Simulation summary

rhombohedral AlGaO$_{3}$(0001) [R-3, rhombohedral], 4.5 Å film by PBE0@PBE => computed band gap E$_{g}$ 5.2 eV [experiment: AlGaO3 (alloy, R-3c): band gap = 6.45 eV (film, XPS energy-loss onset)]
rock salt OZn(110) [Fm-3m, cubic], 9.2 Å film by BLYP+D3 => ionisation energy 4.8 eV [experiment: OZn (P63mc): ionisation energy = 8 eV (approximate)]
monoclinic Cd$_{2}$MgO$_{6}$Zn$_{3}$(100) [C2, monoclinic], 10.1 Å film by r2SCAN meta-GGA => computed band gap E$_{g}$ 1.3 eV
orthorhombic GePt(100), 11.4 Å film by r2SCAN meta-GGA (remark: doubtful: it includes the strain energy of another functional's geometry) => surface energy 1.4 J m-2
rhombohedral GaSeTeTl [R3m, rhombohedral], isolated sheet, 1 layer by PBE+D3(BJ) => average nearest-neighbor distance ⟨d$_{NN}$⟩ 2.660 Å, thickness between the outermost atoms 5.322 Å, cell length a 4.067 Å
RuO2, (100) film, about 11 Å thick by DFT (PBEsol) => vacuum work function 5.7 eV
trigonal Cd$_{3}$Se$_{2}$Te(11-20) [P3m1, trigonal], 8.8 Å film by TPSS => ionisation energy 5.6 eV
matlockite (PbFCl) [P4/nmm] by PET-MAD-S 1.6 (machine-learned potential) => enthalpy of formation -2.1 eV/atom [experiment: formation enthalpy = -534 kJ/mol (tetragonal)]
TiAsCl [P3m1] by PBE+D3(BJ) => computed band gap E$_{g}$ 0.5 eV
Nb$_{2}$PdS$_{6}$, isolated sheet by DFT (PBE) => vacuum work function 5.6 eV
baddeleyite (O$_{2}$Zr), (001)-oriented surface, 10.4 Å film by HSE06@PBE => ionisation energy 8.2 eV
trigonal CSi$_{3}$(11-20) [P3m1, trigonal], 8.4 Å film by DFT (PBEsol) => average nearest-neighbor distance ⟨d$_{NN}$⟩ 1.991 Å, height difference between the highest and lowest nuclei in the film 8.043 Å, minimum interatomic distance 1.820 Å